PbSrFeBiO<sub>6</sub> (F-43m)
functional: CHGNet 0.3.0 (machine-learned potential)
remark: not the ground state; without LO-TO splitting
ω<sub>max</sub>(Γ): 604 cm^-1

HgZn4Se4Te (Imm2), +1.2% biaxial strain in the (001) plane
functional: PET-OMAD-S (machine-learned potential)
cell volume per atom: 25 A^3/atom

O3-KCrS<sub>2</sub>
functional: DFT (LDA)
net magnetization: 0.8 μB/atom

TaRu2Co3 (P3m1)
functional: MACE-MPA-0 (machine-learned potential)
elastic constant C<sub>44</sub>: 52.37 GPa

SnGeTe2 (P4/mmm), +1% biaxial strain in the (001) plane
functional: AM05
cell volume per atom: 29 A^3/atom

Sn<sub>3</sub>GeO<sub>8</sub> (Cmmm), +2% axial strain along [010] at fixed cross-section
functional: DFT-PBE
theoretical E<sub>g</sub>^dir: 0.584 eV

InBi (P4/nmm), ε_[001] = -2.4%, uniaxial
functional: PBE+D3(BJ)
mean carrier speed at the Fermi energy: 6.547 10⁵ m/s
E<sub>strained</sub> − E<sub>unstrained</sub>: 1.935 meV/atom
σ (uniaxial, tension positive): -0.624 GPa

NbWSe<sub>4</sub> (P-6m2), ε_[1-100] = -1.5%, uniaxial
functional: r2SCAN+rVV10
mean strain normal to the load axis: 0.330 %

InBN<sub>2</sub> (R3), P = 2.5 GPa
functional: PBE+D3(BJ)
cell volume per atom: 12 A^3/atom

C15b MgGdNi<sub>4</sub>
functional: DFT-PBEsol
enthalpy of formation: -0.4 eV per atom

Hg<sub>3</sub>STe<sub>2</sub> (P-3m1)
functional: MACE-MPA-0 (machine-learned potential)
enthalpy of formation: 0.0 eV per atom

GdYBi<sub>2</sub> (R-3m)
functional: PET-OMat-S (machine-learned potential)
Voigt–Reuss–Hill shear modulus: 25.56 GPa
isotropic Young's modulus in the Voigt–Reuss–Hill (VRH) scheme: 65.66 GPa
elastic constant C<sub>11</sub>: 83.55 GPa
elastic constant C<sub>12</sub>: 30.05 GPa
elastic constant C<sub>13</sub>: 39.31 GPa
elastic constant C<sub>33</sub>: 71.93 GPa

Sn<sub>2</sub>GeSi (P3m1), ε_[0001] = +2%, uniaxial
functional: PET-OMAD-S (machine-learned potential)
E<sub>strained</sub> − E<sub>unstrained</sub>: 2.822 meV/atom
σ (uniaxial, tension positive): 1.654 GPa

NiMoP<sub>2</sub> (P6<sub>3</sub>/mmc)
functional: DFT (LDA)
cell volume per atom: 13 A^3/atom

Pb<sub>2</sub>ZrTiO<sub>6</sub> (Fm-3m)
functional: SevenNet-0 (machine-learned potential)
enthalpy of formation: -2.4 eV per atom

FePdAgIn (F-43m), at 2 GPa
functional: DFT-PBEsol
cell volume per atom: 16 A^3/atom

FeVO4 (F222)
functional: DFT-PBEsol
N(E) within ~0.4 eV of E<sub>F</sub>: 0.264 states/eV per atom
largest atomic spin magnetic moment: 3.456 μB
expt.: FeVO4 (P-1): ordered moment 4.51 μB (for Fe, the largest of three sites, along the ellipse's major axis, at 2 K, by neutron diffraction)

Cd3Y2Pb3 (P-6m2)
functional: DFT-PBEsol
theoretical E<sub>gap</sub>: 0.0 eV

rutile TiO2 (P42/mnm)
functional: PET-OMat-S (machine-learned potential)
Voigt–Reuss–Hill shear modulus: 110.5 GPa
isotropic Young's modulus in the Voigt–Reuss–Hill (VRH) scheme: 282.0 GPa
elastic constant C<sub>11</sub>: 262.3 GPa
elastic constant C<sub>12</sub>: 168.8 GPa
elastic constant C<sub>13</sub>: 151.1 GPa
elastic constant C<sub>33</sub>: 466.6 GPa
expt.: shear modulus 113.1 GPa (rutile), Young's modulus 277 GPa (rutile), C11 271.43 GPa (rutile, single crystal, 298 K), C12 177.96 GPa (rutile, single crystal, 298 K), C13 146 GPa, C33 479 GPa (rutile, single crystal)

SbO<sub>2</sub> (P4<sub>2</sub>/mnm)
functional: DFT-PBE
cell volume per atom: 15 A^3/atom
expt.: SbO2 (Pna21): volume 12.90 Å³/atom (diffraction)

hexagonal LaCl<sub>3</sub>, +1.2% (0001) biaxial strain
functional: MACE-MPA-0 (machine-learned potential)
cell volume per atom: 28 A^3/atom

WMoS<sub>2</sub>Se<sub>2</sub> (P-6m2)
functional: HSEsol
theoretical E<sub>g</sub>^dir: 1.683 eV
expt.: WMoS2Se2 (alloy, P63/mmc): optical gap 1.74 eV (nanostructure, UV-Vis absorbance)

GaTe, two-dimensional (2D) nanosheet
functional: DFT-PBE
valence band maximum below the vacuum level: 5.3 eV

InBP<sub>2</sub> (P-4m2)
functional: DFT-PBE
elastic constant C<sub>33</sub>: 191.4 GPa
elastic constant C<sub>44</sub>: 66.83 GPa

3C-SiC
functional: BLYP
remark: doubtful: it includes the strain energy of another functional's geometry
enthalpy of formation: -0.3 eV per atom
expt.: formation enthalpy -65.3 kJ/mol (β, cubic, 298 K)

Ni2GeO4 (Fd-3m), +1.5% biaxial strain in the (001) plane
functional: rigid-ion Morse (force field)
E<sub>strained</sub> − E<sub>unstrained</sub>: 3.757 meV/atom
half-trace of the in-plane stress tensor (compression negative): 3.858 GPa

PbGeSiO<sub>6</sub> (P2)
functional: optB88-vdW
m<sub>e</sub>*: 0.64 m₀

Er<sub>3</sub>V<sub>2</sub>MnGe<sub>6</sub> (Cmmm)
functional: DFT-PBE
lattice parameter a: 5.498 Å
cell parameter along the b axis: 18.93 Å
unit cell dimension c: 8.304 Å

WMo3Se4Te4 (Imm2), +2.25% biaxial strain in the (010) plane
functional: hybrid DFT (HSE06)
theoretical E<sub>g</sub>^dir: 1.273 eV

Nb<sub>3</sub>VSe<sub>8</sub> (P3m1)
functional: PBE+D3(BJ)
lattice parameter a: 3.399 Å
unit cell dimension c: 24.31 Å
mass density: 6.564 g/cm^3
average nearest-neighbor distance: 2.566 Å

Cr<sub>2</sub>MoO<sub>9</sub> (Cmmm)
functional: DFT-PBE
mass density: 3.475 g/cm^3
average nearest-neighbor distance: 1.823 Å
lattice parameter a: 7.025 Å
cell parameter along the b axis: 12.62 Å
unit cell dimension c: 3.707 Å
mean bond length between the Cr site and its 6 nearest neighbours: 1.823 Å

K2PdAs2 (Cmcm)
functional: DFT-PBE
cell volume per atom: 29 A^3/atom